[r2SCAN] MoN2 (molybdenum dinitride) [#194]: V/N = 9.5 Å3/atom
[mBEEF] β-cristobalite silicon(IV) oxide [#122], ε_[110] = +1%, uniaxial: V/N = 15.4 Å3/atom; vs experimental value: unstrained SiO2 (P3221): volume = 12.56 Å³/atom (diffraction)
[SCAN] Z-phase TaCrN [#129]: V/N = 10.9 Å3/atom
[PBEsol] NaGaTe2 [#164]: V/N = 26.9 Å3/atom